Relaxed structures from a DFT study of interstitial F in GeSi (F-43m); ordered model

They can include metastable forms, forms that only their symmetry keeps from distorting, and reference structures, such as a clean host or a free molecule. Many lattices were held, and may come from another functional.

A supercell with the defect (1 F, 108 Ge and 108 Si atoms, charge +1), relaxed in r2SCAN:
217
Lattice="0 16.6599 0 -16.6599 0 0 0 0 16.6599" pbc="T T T"
Ge -5.563 0.007 0.004
Ge -2.839 2.842 0.031
Ge -5.568 5.571 0.008
Ge -0.003 5.567 0.002
Ge -8.314 8.319 0.001
Ge -11.051 11.054 0
Ge -0.413 0.417 0.403
Si -9.716 1.39 1.387
Si -4.2 1.405 1.406
Si -12.496 4.164 1.386
Si -6.955 4.176 1.39
Si -1.402 4.202 1.403
Si -15.27 6.948 1.39
Si -9.722 6.945 1.387
Si -4.173 6.956 1.39
Si -12.493 9.718 1.385
Si -6.941 9.724 1.388
Si -1.388 9.719 1.386
Si -15.268 12.498 1.362
Si -9.715 12.494 1.385
Si -4.16 12.5 1.387
Si -12.492 15.268 1.361
Si -6.946 15.272 1.391
Si -15.27 1.507 1.494
Si -1.515 15.283 1.507
Ge -8.332 0.002 2.777
Ge -11.107 2.776 2.772
Ge -5.577 2.796 2.79
Ge -13.883 5.558 2.775
Ge -8.339 5.561 2.779
Ge -2.792 5.578 2.79
Ge -11.108 8.333 2.776
Ge -5.557 8.341 2.779
Ge 0.001 8.335 2.776
Ge -13.885 11.115 2.77
Ge -8.33 11.109 2.777
Ge -2.774 11.11 2.772
Ge -16.648 13.904 2.767
Ge -11.11 13.886 2.77
Ge -5.556 13.885 2.776
Ge -13.898 16.645 2.766
Ge -2.87 0.036 2.87
Ge -0.034 2.862 2.858
Si -12.5 1.384 4.151
Si -6.955 1.392 4.173
Si -1.408 1.408 4.201
Si -15.266 4.212 4.211
Si -9.724 4.167 4.165
Si -4.174 4.175 4.172
Si -12.493 6.943 4.163
Si -6.945 6.947 4.165
Si -1.391 6.957 4.172
Si -15.27 9.723 4.16
Si -9.718 9.719 4.162
Si -4.166 9.726 4.165
Si -12.496 12.498 4.16
Si -6.942 12.494 4.164
Si -1.385 12.503 4.152
Si -15.277 15.278 4.175
Si -9.721 15.271 4.161
Si -4.218 15.266 4.218
Ge -11.11 0.001 5.545
Ge -13.882 8.332 5.547
Ge -11.105 11.108 5.545
Ge 0.002 11.113 5.545
Ge -8.329 13.885 5.548
Ge -5.584 0.011 5.582
Ge -0.005 0.008 5.561
Ge -13.882 2.775 5.551
Ge -8.338 2.783 5.556
Ge -2.794 2.797 5.578
Ge -11.108 5.555 5.552
Ge -5.559 5.562 5.557
Ge -0.009 5.581 5.577
Ge -8.33 8.333 5.552
Ge -2.78 8.341 5.556
Ge -5.552 11.11 5.552
Ge -13.881 13.884 5.552
Ge -2.775 13.885 5.553
Si -15.271 1.392 6.944
Si -9.724 1.388 6.939
Si -12.492 4.161 6.938
Si -6.945 4.168 6.943
Si -9.717 6.941 6.938
Si -4.166 6.947 6.943
Si -15.267 6.952 6.948
Si -12.49 9.716 6.932
Si -6.94 9.718 6.939
Si -1.388 9.726 6.938
Si -15.271 12.495 6.937
Si -9.714 12.492 6.932
Si -4.162 12.494 6.94
Si -12.493 15.272 6.937
Si -1.391 15.273 6.944
Si -4.177 1.393 6.955
Si -1.392 4.178 6.956
Si -6.954 15.27 6.952
Ge -13.88 0.001 8.325
Ge -8.33 0.003 8.327
Ge -2.779 0.002 8.33
Ge -11.106 2.777 8.328
Ge -5.56 2.784 8.338
Ge 0.001 2.781 8.329
Ge -13.881 5.549 8.324
Ge -8.33 5.555 8.329
Ge -2.781 5.563 8.338
Ge -11.104 8.329 8.323
Ge -5.553 8.333 8.33
Ge -0.001 8.33 8.321
Ge -13.878 11.102 8.316
Ge -8.325 11.107 8.324
Ge -2.776 11.109 8.329
Ge -11.098 13.883 8.316
Ge -5.548 13.885 8.326
Ge 0.002 13.882 8.325
Si -12.493 1.387 9.715
Si -6.945 1.388 9.72
Si -1.389 1.391 9.713
Si -15.27 4.165 9.717
Si -9.716 4.162 9.716
Si -4.167 4.169 9.722
Si -12.488 6.932 9.708
Si -6.94 6.941 9.716
Si -1.388 6.948 9.72
Si -15.261 9.7 9.696
Si -9.711 9.713 9.709
Si -4.161 9.718 9.717
Si -12.48 12.484 9.697
Si -6.931 12.491 9.71
Si -1.385 12.495 9.715
Si -15.265 15.267 9.708
Si -9.703 15.265 9.701
Si -4.163 15.272 9.718
Ge -16.654 -0.001 11.09
Ge -11.075 0.002 11.075
Ge -5.552 0 11.104
Ge -13.881 2.777 11.106
Ge -8.33 2.778 11.107
Ge -2.774 2.777 11.104
Ge -11.102 5.549 11.101
Ge -16.657 5.556 11.103
Ge -5.553 5.556 11.108
Ge -13.876 8.318 11.091
Ge -8.325 8.329 11.102
Ge -2.775 8.334 11.108
Ge -11.096 11.1 11.094
Ge -5.545 11.107 11.103
Ge 0.002 11.072 11.069
Ge -13.866 13.872 11.078
Ge -8.316 13.881 11.093
Ge -2.773 13.885 11.107
Si -15.239 12.429 12.428
Si -12.438 15.248 12.438
Si -15.273 1.377 12.486
Si -9.718 1.388 12.494
Si -4.161 1.388 12.492
Si -12.495 4.165 12.493
Si -6.94 4.163 12.493
Si -1.387 4.166 12.49
Si -15.27 6.943 12.489
Si -9.711 6.932 12.487
Si -4.163 6.942 12.493
Si -12.477 9.695 12.474
Si -6.931 9.714 12.488
Si -1.386 9.721 12.495
Si -9.695 12.482 12.475
Si -4.162 12.498 12.495
Si -6.94 15.272 12.49
Si -1.371 15.274 12.485
Ge -13.805 -0.001 13.803
Ge -16.649 13.795 13.787
Ge -8.326 0.001 13.878
Ge -16.642 2.79 13.881
Ge -11.11 2.777 13.882
Ge -5.553 2.776 13.882
Ge -8.326 5.55 13.881
Ge -13.878 5.561 13.876
Ge -2.774 5.556 13.882
Ge -16.658 8.33 13.878
Ge -11.093 8.318 13.875
Ge -5.547 8.331 13.881
Ge -13.862 11.073 13.861
Ge -8.315 11.099 13.876
Ge -2.772 11.116 13.885
Ge -11.073 13.868 13.862
Ge -5.555 13.883 13.879
Ge -2.782 16.644 13.884
Si -14.963 14.957 14.986
Si -1.48 1.486 15.243
Si -12.398 12.399 15.23
Si -12.492 1.376 15.275
Si -6.945 1.392 15.27
Si -15.273 4.185 15.272
Si -9.72 4.165 15.27
Si -4.198 4.199 15.266
Si -12.49 6.942 15.268
Si -6.94 6.942 15.266
Si -1.39 6.947 15.269
Si -15.263 9.711 15.263
Si -9.685 9.687 15.259
Si -4.162 9.722 15.271
Si -6.939 12.493 15.269
Si -1.371 12.498 15.275
Si -9.709 15.265 15.263
Si -4.18 15.277 15.274
F -15.893 15.799 16.114
Ge -13.892 2.786 16.646
Ge -13.749 13.753 16.632
Ge -2.778 13.901 16.65
Ge -8.331 2.78 16.658
Ge -11.106 5.554 16.657
Ge -13.878 8.329 16.657
Ge -2.777 8.334 16.658
Ge -16.653 11.097 16.652
Ge -5.55 11.111 16.658
Ge -8.326 13.881 16.657
Ge -11.093 16.657 16.652

A supercell with the defect (1 F, 32 Ge and 32 Si atoms, charge +1), relaxed in PBEsol with r2SCAN's correction to the forces for the k-mesh:
65
Lattice="0 11.1205 0 -11.1205 0 0 0 0 11.1205" pbc="T T T"
Ge -5.544 0.006 0.006
Ge -2.894 2.901 0.04
Ge -11.118 5.555 0.004
Ge -8.324 8.326 0.035
Ge -0.383 0.394 0.409
Si -4.188 1.405 1.411
Si -6.944 4.169 1.383
Si -1.404 4.198 1.406
Si -9.737 6.936 1.397
Si -4.158 6.955 1.377
Si -6.935 9.745 1.393
Si -9.674 1.457 1.469
Si -1.452 9.69 1.482
Ge -2.805 0.029 2.825
Ge -5.572 2.79 2.798
Ge -0.021 2.81 2.808
Ge -8.331 5.554 2.775
Ge -2.786 5.581 2.796
Ge -11.098 8.33 2.807
Ge -5.544 8.342 2.767
Ge -8.321 11.107 2.808
Si -6.926 6.938 4.15
Si -6.948 1.396 4.192
Si -1.385 1.396 4.201
Si -9.718 4.164 4.166
Si -4.164 4.17 4.179
Si -1.393 6.955 4.189
Si -9.718 9.724 4.188
Si -4.166 9.724 4.173
Ge -5.514 0.013 5.537
Ge -0.009 5.515 5.526
Ge -8.308 8.323 5.537
Ge -8.35 2.776 5.577
Ge -2.775 2.788 5.578
Ge -5.55 5.559 5.562
Ge -2.771 8.358 5.578
Ge -11.106 11.117 5.567
Si -6.935 4.155 6.946
Si -9.684 6.853 6.859
Si -4.148 6.939 6.949
Si -6.858 9.696 6.877
Si -9.72 1.363 6.97
Si -4.14 1.377 6.966
Si -1.371 4.152 6.969
Si -1.357 9.727 6.967
Ge -11.091 8.199 8.213
Ge -8.199 11.105 8.236
Ge -5.549 2.771 8.335
Ge -8.32 5.539 8.333
Ge -2.76 5.562 8.342
Ge -5.532 8.327 8.336
Ge -11.105 2.763 8.372
Ge -2.752 11.113 8.374
Si -9.456 9.455 9.401
Si -6.931 1.377 9.732
Si -9.728 4.177 9.732
Si -4.225 4.231 9.709
Si -1.363 6.947 9.73
Si -6.957 6.961 9.718
Si -4.17 9.734 9.733
Si -1.529 1.536 9.77
F -10.623 10.552 9.997
Ge -8.329 2.788 11.097
Ge -5.583 5.593 11.118
Ge -2.769 8.347 11.1
